Computed values

Mg₃Cd₃SeSTe₄ (space group No. 8), superlattice with a 2 + 2 repeat by DFT-PBEsol → V/N 30.4 Å³ per atom
RuCoCuAl (space group No. 99) by DFT-PBEsol → V/N 12.1 Å³ per atom
Sc₂Zr₃Ti₃P₄ (space group No. 25), superlattice with a 1 + 1 repeat by DFT-HSE06 → V/N 16.9 Å³ per atom
AgC₂N₃ (space group No. 63) by rev-vdW-DF2 (remark: doubtful: two programs disagree under rev-vdW-DF2) → V/N 14.2 Å³ per atom; vs measured: AgC2N3 (Pnma): volume 14.53 Å³/atom (diffraction)
Co₃Ni₃Pt₂ (space group No. 47), superlattice with a 1 + 1 repeat by DFT (LDA) → V/N 11.4 Å³ per atom
Mg₄ZnSiAl₄ (space group No. 51), superlattice with a 2 + 2 repeat by DFT-PBEsol → V/N 18.0 Å³ per atom
Pt₂Cu₃Au₃ (space group No. 13), superlattice with a 2 + 2 repeat by DFT-r2SCAN → V/N 14.9 Å³ per atom
LaPt₄ (space group No. 139) by DFT-r2SCAN → V/N 19.2 Å³ per atom
Cd2OTe (space group I-42d) by DFT-PBEsol → V/N 23.1 Å³ per atom
CsRbAgCuTe2 (space group P3m1), 1 + 1 superlattice by vdW-DF-cx → V/N 32.8 Å³ per atom
Y4C2SeS (space group R3m), 2 + 2 superlattice by DFT-r2SCAN → V/N 19.7 Å³ per atom
Fe2CoPdNi4 (space group Pmma), 2 + 2 superlattice by EAM (force field) → V/N 11.7 Å³ per atom